First-principles data

We ran r2SCAN+D3(BJ) on IBrCl2 [P-1] (at 8 GPa) (remark: without LO-TO splitting) and found that its top optical phonon is 332 cm-1.
We ran HSE06 on LuYRu2Si2 [P4mm, #99] and found that its density of states within about 0.2 eV of the Fermi level is 0.457 states/eV per atom.
When Ni2AuAg3 [P4/mmm] is calculated with PBEsol, the elastic constant C13 is 142.7 GPa, the elastic constant C33 is 168.8 GPa, the elastic constant C44 is 67.92 GPa, the largest spin moment on one atom is 0.184 μB, the Poisson's ratio (Hill average) is 0.375 and the longitudinal speed of sound in a polycrystal is 4.178 km/s.
We ran PBEsol on Nb4RuAlN2 [P-6m2, #187] and found that its phonon-limited resistivity at 300 K is 62.4 μΩ cm.
We ran PBEsol on hexagonal gallium phosphide (+3% (11-20) biaxial strain) and found that its lowest optical phonon at the zone centre (negative if imaginary) is 78.72 cm⁻¹, its mean lattice thermal conductivity at 300 K is 71.78 W/(m K), its lattice thermal conductivity across the c axis at 300 K is 74.54 W/(m K) and its mean lattice thermal conductivity at 300 K with a single isotope of each element is 77.02 W/(m K). When unstrained GaP (F-43m) is measured, the thermal conductivity is 0.8 W/(cm K) and the thermal conductivity is 77 W/(m K) (300 K, handbook value).
We ran HSE06 on MoGeO2 [C2/m, #12] (-1% (010) biaxial strain) and found that its mean Fermi velocity is 7.326 10⁵ m/s and its mean in-plane stress, positive in tension is -3.065 GPa.
We ran PET-OMat-S (machine-learned potential) on SnGe [P-6m2] (+0.75% uniaxial strain along [0001]) and found that its volume is 30.2 Å³/atom.
We ran r2SCAN+D3(BJ) on HfSnS4 [P-3m1, #164] (+1% (0001) biaxial strain) and found that its energy relative to the unstrained cell is 2.271 meV/atom and its mean in-plane stress, positive in tension is 1.674 GPa.